{"formula": "ordered AlP0.6As0.4", "sg": "R3m", "case": "-1.2% equibiaxial strain in (0001)", "xc": "PBEsol", "theoretical Eg^dir [eV]": 2.167}
{"formula": "Al7P3As3Sb", "sg": "R3m", "xc": "PBEsol", "remark": "doubtful: the gap is so narrow that the bands may be crossed or inverted", "theoretical Eg^dir [eV]": 0.731}
{"formula": "ZnCd2CaSe4", "sg": "R3m", "case": "P = 2 GPa", "xc": "HSE06", "theoretical Eg^dir [eV]": 1.835}
{"formula": "TiNa2O3", "sg": "C2/c", "xc": "r2SCAN+D3(BJ)", "theoretical Eg^dir [eV]": 4.264}
{"formula": "PtTiSi", "sg": "F-43m", "case": "ε_biax = +3% in the (110) plane, all other strains zero", "xc": "DD-RSH-CAM", "theoretical Eg^dir [eV]": 2.172}
{"formula": "Hf3N2O3", "sg": "Cmcm", "xc": "RS-DDH+SOC", "theoretical Eg^dir [eV]": 5.093}
{"formula": "TaCuAg2Te4", "sg": "P-42m", "case": "P = 6 GPa", "xc": "rev-vdW-DF2", "theoretical Eg^dir [eV]": 1.182}
{"formula": "HfTiN2O", "sg": "I4mm", "case": "-0.8% biaxial strain in the (110) plane", "xc": "HSE06", "theoretical Eg^dir [eV]": 2.439}
{"formula": "Zr2N2O", "sg": "I4/mmm", "xc": "HSE06", "theoretical Eg^dir [eV]": 3.066, "Hill-averaged shear modulus GH [GPa]": 43.16, "Hill-averaged Young's modulus [GPa]": 118.9, "single-crystal elastic constant C11 [GPa]": 199.6, "single-crystal elastic constant C12 [GPa]": 134.6, "single-crystal elastic constant C13 [GPa]": 128.6}
{"formula": "Al4InSbAs4", "sg": "R3m", "case": "+0.5% equibiaxial strain in (11-20)", "xc": "HSEsol+SOC", "theoretical Eg^dir [eV]": 1.125, "E(ε) − E(0) [meV/atom]": 0.561, "average in-plane stress (tensile positive) [GPa]": 0.722}
{"formula": "lead disulfide", "sg": "Pnnm", "xc": "r2SCAN", "theoretical Eg^dir [eV]": 1.188}
{"formula": "IrCuK2H6", "sg": "P-3m1", "case": "+0.5% equibiaxial strain in (0001)", "xc": "evGW0@PBEsol", "theoretical Eg^dir [eV]": 3.733}
{"formula": "zinc-blende ZnO", "xc": "QSGW", "theoretical Eg^dir [eV]": 3.842, "experiment": "band gap 3.27 eV (zinc blende)"}
{"formula": "vacancy-ordered double perovskite rubidium hexachlorostannate(IV)", "sg": "Fm-3m", "xc": "evGW0@r2SCAN", "theoretical Eg^dir [eV]": 5.773, "experiment": "optical gap 4.42 eV (powder, diffuse reflectance)"}
{"formula": "Ga3TeSe2", "sg": "Cm", "case": "-0.5% biaxial strain in the (001) plane", "xc": "HSE06+D3(BJ)", "theoretical Eg^dir [eV]": 1.455, "E(ε) − E(0) [meV/atom]": 0.314, "average in-plane stress (tensile positive) [GPa]": -0.420}
{"formula": "InScAg2S4", "sg": "I-4", "case": "+3.6% shear deformation between [001] and [100]", "xc": "AM05", "theoretical Eg^dir [eV]": 1.613}